Computed values

According to the learned potential PET-OMATPES, at its own relaxed structure and not DFT's, Ni$_{2}$Bi (P-3, trigonal) has a V$_{0}$ (MLIP-relaxed structure) of 18.34 A^3/atom, a ML-potential energy of formation for structures optimised with the same potential of 0.050 eV per atom and a MLIP energy above competing phases (MLIP-relaxed structures) of 50 meV/atom. At the r2SCAN meta-GGA level, NaClF$_{2}$ (R-3m, rhombohedral) shows a net magnetization of 0.00 μB per atom. According to r2SCAN meta-GGA, Sc$_{2}$AlN$_{3}$ (R3m, rhombohedral) has a net magnetization of 0.00 μB per atom. According to r2SCAN meta-GGA, GaTiN (R-3m) has a formation energy from the elements of -0.93 eV per atom. According to r2SCAN+rVV10, NaLi$_{5}$S$_{3}$ (Imm2, orthorhombic) has a net magnetization of 0.00 μB per atom. According to r2SCAN meta-GGA, Y$_{3}$Pt$_{4}$Ge$_{4}$ (Immm, orthorhombic) has a formation energy from the elements of -1.06 eV per atom. At the r2SCAN+rVV10 level, NaAuNb$_{4}$Br$_{4}$F$_{24}$ (02-1) (P-1, triclinic) (remark: perhaps lowered by a distortion) shows a surface formation energy of 0.32 J/m^2. At the r2SCAN+rVV10 level, ordered SnSe$_{0.25}$S$_{0.75}$ (R3, rhombohedral) shows a compression modulus of 25 GPa. At the r2SCAN meta-GGA level, BaGa5Si3 (P21/m) (no spin) shows a formation energy from the elements of -0.22 eV per atom. At the r2SCAN meta-GGA level, ordered In$_{0.4}$Al$_{0.6}$N (P2$_{1}$, monoclinic) shows a density of 5.18 g/cm3, a decomposition energy (negative if stable) of 14 meV/atom and an atomisation energy per atom of 4.96 eV per atom. At the r2SCAN+U level, Cu3Ti2Os2O12 (Pn-3) shows a largest local moment of 1.21 μB and a magnetisation μ$_{0M}$ of 0.17 T. According to HSE06 with spin-orbit coupling, AcBiOS$_{2}$ (P4/nmm, tetragonal) has a computed band gap of 0.75 eV. At the r2SCAN+rVV10 level, MgV$_{2}$O$_{6}$ (C2/m, monoclinic) shows a modulus of rigidity of 54 GPa and a Young's modulus of 136 GPa. At the r2SCAN meta-GGA level, Na$_{2}$CdSiO$_{4}$ (101) (I-42m, tetragonal) shows a surface formation energy of 1.05 J/m^2. According to r2SCAN meta-GGA, Co$_{2}$Rh$_{3}$Be$_{4}$ (I4/mmm, tetragonal) has a modulus of rigidity of 109 GPa and a Young's modulus of 279 GPa. According to r2SCAN meta-GGA, In3Ge2 (R-3m) has a V/N of 27.2 A^3/atom. At the r2SCAN+rVV10 level, petzite (Ag3AuTe2) shows a net magnetization of 0.00 μB per atom. At the vdW-DF3-opt2 level, Ge2Sb2Te2Se3 (P-3m1) shows a density of 6.04 g/cm3, a decomposition energy (negative if stable) of 12 meV/atom and a total density of states (TDOS) at E$_{F}$ of 0.00 per eV per atom. According to r2SCAN+rVV10, V$_{4}$SiAs$_{4}$ (Pmmn, orthorhombic) has a net magnetization of 0.01 μB per atom. According to r2SCAN meta-GGA, Ti$_{2}$Mn$_{2}$H (P4/mmm, tetragonal) has a largest local moment of 2.99 μB, a magnetisation μ$_{0M}$ of 0.00 T and a Fermi-level spin polarization magnitude of 0.00 %. According to r2SCAN meta-GGA, Y$_{3}$GeO$_{7}$ (C222$_{1}$, orthorhombic) (remark: the magnetic order is undecided) has a net magnetization of 0.09 μB per atom. At the r2SCAN meta-GGA level, HfB$_{12}$ (Fm-3m, cubic) shows a formation energy from the elements of -0.20 eV per atom. According to r2SCAN meta-GGA, Ta4MnC5 (R-3m) has a V/N of 10.7 A^3/atom. At the r2SCAN meta-GGA level, Zr3TaRu4B8 (Pm) shows a modulus of rigidity of 129.8 GPa and a Young's modulus of 333 GPa. At the the learned potential PET-MAD, at its own relaxed structure and not DFT's level, Ru$_{2}$Sn$_{3}$ (P-3m1, trigonal) shows a V$_{0}$ (MLIP-relaxed structure) of 19.22 A^3/atom, a ML-potential energy of formation for structures optimised with the same potential of -0.036 eV per atom and a MLIP energy above competing phases (MLIP-relaxed structures) of 115 meV/atom. Experimentally, Ru2Sn3 (P-4c2) has a volume of 18.88 Å³/atom (diffraction). At the r2SCAN meta-GGA level, ZrFe$_{2}$Cu (P-4m2, tetragonal) shows a V/N of 14.2 A^3/atom. According to r2SCAN+U, HTB-FeF3 (Cmcm) has a modulus of rigidity of 38 GPa and a Young's modulus of 80 GPa. At the r2SCAN+U level, Cu2MnTiO6 (P2/m) shows a V/N of 10.2 A^3/atom. At the r2SCAN+U level, TiIrF5 (Amm2) shows a V/N of 13.0 A^3/atom. At the r2SCAN meta-GGA level, Mn$_{4}$Ir$_{2}$Pd$_{4}$Si (I4mm, tetragonal) shows a compression modulus of 167 GPa. According to r2SCAN meta-GGA, MgNiFeRuO$_{6}$ (R3, rhombohedral) has a net moment per magnetic atom from an unconstrained noncollinear calculation of 0.00 μB. According to r2SCAN meta-GGA, TiCo$_{2}$Be (Fm-3m, cubic) has a compression modulus of 209 GPa.